A neutral Ag-on-Se antisite (next to 3 Cr and 1 In) in AgInCr4Se8 [F-43m] (28-atom cell) was studied in DFT (LDA), where its density of states within about 0.4 eV of the Fermi level equals 0.197 states/eV per atom, its spin polarisation near the Fermi level equals 52.85 %, its net spin moment of the cell equals 24.12 μB and its largest spin moment on one atom equals 3.311 μB.
A sheet of Zr8N8Cl6IBr was studied in DFT-PBE (remark: doubtful: it includes the strain energy of another functional's geometry), where its energy of mixing from Zr4N4Cl3Br and Zr4N4Cl3I as such sheets equals 0.076 meV/atom.
Within DFT-PBEsol, monoclinic Mg3Cd3Zn6Se4S8 [#8] is found to have a hole mass (harmonic mean over directions) of 0.455 m_e and an energy of mixing from MgCdZn2S4 and MgCdZn2Se4 in the P3m1 structure of 2.782 meV/atom.
Within DFT-PBE, a sheet of GeCrTe3 is found to have a hole mass (harmonic mean over directions) of 0.189 m_e and a largest spin moment on one atom of 2.854 μB.
An In dopant on an Al site (site 1 of 4) in orthorhombic Nb3Al5 [#47] (1 in 20) was studied in DFT-PBEsol, where its lattice constant a equals 3.852 Å, its lattice constant b equals 4.063 Å, its lattice constant c equals 8.285 Å, its mean distance from the doped site to its 12 nearest neighbours equals 2.920 Å and its change in volume per atom equals 1.069 %.
HfCl4 [P2/c] was studied in PBE+D3(BJ), where its volume equals 27.3 Å³ per atom. When it is measured, the volume is 27.35 Å³/atom (diffraction).
an orthorhombic Mg6SiGe2(001) slab [#71] (13.5 Å film) was studied in DFT-PBE, where its theoretical band gap equals 0.50 eV.
Within PET-OMat-S (machine-learned potential), a neutral Al monovacancy (site 1 of 3) in trigonal Ga3Al3PSb5 [#156] (36-atom cell, from the pure elements) is found to have a defect formation energy of 2.80 eV.
Within DFT-PBE, a Ge dopant on a Ga site in B2 CoGa [#221] (1 in 16) is found to have a density of states within about 0.4 eV of the Fermi level of 0.599 states/eV per atom, a spin polarisation near the Fermi level of 17.84 %, a net spin moment of the cell of 3.674 μB and a largest spin moment on one atom of 0.272 μB.
A neutral Sb monovacancy (site 1 of 2) in a sheet of GeSb2Te4 (28-atom cell) was studied in DFT (LDA) (remark: doubtful), where its work function equals 5.23 eV.
Within DFT-PBEsol, monoclinic HfNiGeSi [#11] is found to have a shortest distance between two atoms of 2.293 Å.
Within vdW-DF, the (100) surface of Pb5Se3Te2 [C2/m] (12.7 Å film) (remark: doubtful: it includes the strain energy of another functional's geometry) is found to have a surface energy of 0.37 J/m².
Within DFT-PBE, Ag3Sb [Pmm2] is found to have a density of states within about 0.4 eV of the Fermi level of 0.295 states/eV per atom.
A neutral Pb monovacancy (site 3 of 3) in monoclinic Pb3Ti2SnO9 [#6] (30-atom cell, from the pure elements) was studied in PET-OMat-S (machine-learned potential), where its defect formation energy equals 3.84 eV.
Within DFT (LDA), zinc-blende InP [F-43m] is found to have a volume of 24.6 Å³ per atom. When it is measured, the volume is 25.41 Å³/atom (diffraction).
A S dopant on a N site in 3C-AlN (1 in 27) was studied in DFT-PBE (remark: doubtful), where its net spin moment of the cell equals 0.406 μB and its largest spin moment on one atom equals 0.002 μB.
Within LAK, monoclinic Sb2SeSTe [#10] is found to have a theoretical widest gap near the Fermi level of 0.519 eV and a theoretical gap between filled and empty levels of 0.519 eV.
Within HSEsol, a rhombohedral Mg2Pt3O8(0001) slab [#166] (14.5 Å film) is found to have an electron affinity of 5.19 eV.
Within DFT-PBEsol, a rhombohedral KBiS2(11-20) slab [#166] (10.2 Å film) is found to have an electron affinity of 3.20 eV.
orthorhombic ZnSn2O5 [#63] was studied in DFT-PBE, where its volume equals 13.6 Å³ per atom.
Within PBE+D3, a monoclinic ordered Ge0.5Si0.5O2(100) slab [#12] (13.1 Å film) is found to have an electron affinity of 5.95 eV.
Within DFT-PBE, a neutral Sn monovacancy (site 1 of 2) in monoclinic SnGeSiN4 [#6] (28-atom cell) is found to have a mean outward shift of the defect site's first shell of neighbours of 0.076 Å and a largest shift of a host atom of 0.299 Å.
Within DFT-PBEsol, a rhombohedral ordered Ge0.25Si0.75(11-20) slab [#160] (5.8 Å film, hydrogen-capped) is found to have a theoretical band gap of 1.38 eV.
Within DFT (LDA), a two-dimensional structure of NbWTeS3 is found to have an energy of formation of -0.85 eV per atom.